r²SCAN+rVV10 run on TlNbOBr4 [#5], +3.6% shear, axes [010] and [100] finished: calculated band gap = 1.29 eV
HSE06@PBE run on antifluorite K2S, uniaxial strain ε = +1% along [111] finished: calculated band gap = 3.34 eV
DD-PBE0 run on tetragonal LaVO4 [#141] finished: calculated band gap = 5.16 eV [experiment: LaVO4 (monoclinic monazite, P21/c): band gap = 3.5 eV (powder)]
DFT-HSE06 run on SnGeSi6 [R3] finished: calculated band gap = 0.00 eV
evGW0@r²SCAN run on B2AsSb [#160] finished: calculated band gap = 1.30 eV
DFT-HSE06 run on Cd2Mg3ZnS6 [#1] finished: calculated band gap = 3.36 eV
GW (G0W0 from r²SCAN) run on PbV2O6 [C2/m] finished: calculated band gap = 3.74 eV [experiment: PbV2O6 (Pnma): band gap = 2.6 eV]
PBEsol+DMFT run on CoNi2 [I4/mmm], +0.5% biaxial strain in the (001) plane finished: calculated band gap = 0.00 eV
RS-DDH run on BiSbS2O6F2 [#6] finished: calculated band gap = 5.77 eV
HSE12s run on FeNi2HgN [#123] (remark: doubtful) finished: calculated band gap = 0.00 eV
DFT-HSE06 run on WPtCu [#129] finished: calculated band gap = 0.00 eV
DFT (LDA) run on CsH2N [#8], (100) plane strained biaxially by +2% finished: calculated band gap = 1.87 eV
vdW-DF3-opt1 run on CdPb3Se2STe [Cm] finished: calculated band gap = 0.83 eV
DFT-PBEsol run on HfVAl2 [#139] finished: calculated band gap = 0.00 eV
DFT-HSE06 run on FePd [#141], (001) plane strained biaxially by -0.5% finished: calculated band gap = 0.00 eV
BLYP run on ScLaPt2Al2 [#164] finished: calculated band gap = 0.00 eV
DFT-HSE06 run on ordered Cs2AuSb0.5P0.5 [#38] finished: calculated band gap = 1.56 eV
HSE03+SOC run on Sc3SbBi2 [#164], constrained to the Y3SbBi2 lattice finished: calculated band gap = 0.00 eV
r²SCAN+D4 run on ordered Ga0.5Al0.5P0.75As0.25 [#42] finished: calculated band gap = 1.73 eV
DFT-r2SCAN run on InGaNBi [Pm] finished: calculated band gap = 0.00 eV
PBEsol+SOC run on IrCoAl2 [#225], constrained to the IrRhAl2 lattice finished: calculated band gap = 0.00 eV
EV93 run on ordered Hf0.75Ti0.25RhP [#215] finished: calculated band gap = 1.14 eV
GW (G0W0 from r²SCAN) run on ordered Na0.5Li1.5ZrSe3 [#5] finished: calculated band gap = 2.14 eV
OFR2 run on Ti7MnGe4 [C2/m], +1.6% biaxial strain in the (001) plane finished: calculated band gap = 0.00 eV
DFT-r2SCAN run on GaBP2 [P-4m2], +1% uniaxial strain along [001] finished: calculated band gap = 0.61 eV
DFT-HSE06 run on CoRh7 [#225] (remark: not the ground state) finished: calculated band gap = 0.00 eV
CAM-B3LYP run on PbLaAgSeTe2 [#63] finished: calculated band gap = 4.28 eV
M06-SX run on PtNiSe4 [#10] finished: calculated band gap = 0.00 eV
optB88-vdW run on Ti3Cu4Si2 [#189], constrained to the Ti3Cu4Ge2 lattice finished: calculated band gap = 0.00 eV
DFT (LDA) run on Sc2CS [#194] finished: calculated band gap = 0.00 eV
DFT-HSE06 run on Hg3S2Te [Imm2] finished: calculated band gap = 0.00 eV
r²SCANh run on FrOsF6 [#166], under biaxial strain of +2% in the (10-10) plane, other dimensions fixed finished: calculated band gap = 3.34 eV